First-principles data

Ga<sub>3</sub>InN<sub>4</sub> (#186), neutral Ga<sub>i</sub> center, 48-atom supercell, referenced to the pure elements
functional: PET-OMat-S (machine-learned potential)
energy of formation: 5.61 eV

NbAu<sub>3</sub>Se<sub>2</sub>S<sub>2</sub> (#35)
functional: PET-OMAD-S (machine-learned potential)
incompressibility: 38 GPa

PbGeAs<sub>2</sub> (#8)
functional: PBE+D3(BJ)
mean interlayer d-spacing: 6.353 Å

WNbV<sub>2</sub>O<sub>8</sub> (#44)
functional: r2SCAN
remark: doubtful: it includes the strain energy of another functional's geometry
enthalpy of formation: -2.60 eV atom⁻¹

GeS<sub>2</sub> (#137)
functional: r²SCAN+D3(BJ)-ATM
volume: 22.4 Å³ per atom
expt.: GeS2 (I-42d): volume = 22.88 Å³/atom (diffraction)

TiSnBa<sub>2</sub>O<sub>6</sub> (#225), Hf<sub>Sn</sub> center, on 1 of 4 sublattice sites
functional: LDA
remark: doubtful: it includes the strain energy of another functional's geometry
ΔE<sub>sub</sub>: -6.34 eV

Li3Ga2 (R-3m), (0001) surface, 4.6 Å film
functional: r2SCAN
remark: doubtful: it includes the strain energy of another functional's geometry
surface energy σ: 0.70 J m-2

MoSeTe (#186)
functional: rev-vdW-DF2
lattice constant a: 3.419 Å
cell parameter along the c axis: 13.49 Å
density: 7.357 g/cm^3
mean NN distance: 2.610 Å
mean interlayer d-spacing: 6.747 Å

Al<sub>4</sub>GaAs<sub>5</sub> (010) surface (#8), d<sub>slab</sub> = 8.0 Å
functional: r2SCAN
VBM depth below vacuum: 5.58 eV

GaAgBr<sub>4</sub> (#12), sheet, N = 2 layers
functional: PBE+D3
hole effective mass (harmonic mean over directions): 0.952 m_0

GeAlAsSe (#123), neutral V<sub>Ge</sub> center, 32-atom supercell, referenced to the pure elements
functional: PET-OMAD-S (machine-learned potential)
energy of formation: 0.11 eV

InTi (11-20) surface (#187), d<sub>slab</sub> = 7.7 Å
functional: PBE
DOS near E<sub>F</sub> (about ±0.2 eV): 1.141 states/eV per atom
spin polarization ratio near the Fermi energy: 13.16 %
highest spin magnetic moment among all atomic sites: 0.793 μB

rhombohedral Bi2Se3 (R-3m), Cl substituting for Se (3-fold site), under -1% of biaxial strain in the (0001) plane, 4.76% Cl
functional: PBE+D3(BJ)
lattice constant a: 4.104 Å
cell parameter along the c axis: 28.77 Å
mean distance between the dopant and its 3 nearest neighbours: 2.928 Å
relative variation of the volume per atom: 0.524 %

Ga2AlP3 (P3m1), (11-20) surface, 3.8 Å film
functional: LDA
surface energy σ: 0.84 J m-2

SnGe<sub>3</sub> (11-20) surface (#160), 8.3 Å slab, dangling bonds saturated with H
functional: r²SCAN+rVV10
VBM depth below vacuum: 4.57 eV

InTe (#194), sheet, thickness 1 layer
functional: r²SCAN+rVV10
CBM depth below vacuum: 3.73 eV

SnTiS<sub>4</sub> (#74)
functional: PET-OMat-S+D3(BJ) (machine-learned potential)
remark: without LO-TO splitting
highest optical phonon frequency at Γ: 356 cm⁻¹

c-BN (110) surface, d<sub>slab</sub> = 3.8 Å
functional: MS2
remark: doubtful: it includes the strain energy of another functional's geometry
surface energy σ: 3.33 J m-2

CoMnSi (001) surface (#62), d<sub>slab</sub> = 6.8 Å
functional: PBE
work function φ: 4.01 eV

rutile MnF<sub>2</sub> (#136), Fe<sub>Mn</sub> center, on 1 of 8 sublattice sites
functional: r2SCAN
net μ<sub>spin</sub> per cell: 1 μB
highest spin magnetic moment among all atomic sites: 4.603 μB

Bi<sub>5</sub>SbTe<sub>9</sub>, neutral V<sub>Te</sub> center (site 7 of 9) in a sheet, 30 atoms per supercell
functional: HSE06@PBE
VBM depth below vacuum: 5.24 eV

Cd<sub>2</sub>BaCTe (11-20) surface (#156), d<sub>slab</sub> = 4.4 Å
functional: r2SCAN
VBM depth below vacuum: 3.42 eV

Ag, Si<sub>Ag</sub> center, on 1 of 27 sublattice sites
functional: PBE
remark: doubtful
DOS near E<sub>F</sub> (about ±0.4 eV): 0.269 states/eV per atom

PdTiSi<sub>2</sub> (#31)
functional: MACE-MPA-0 (machine-learned potential)
incompressibility: 141 GPa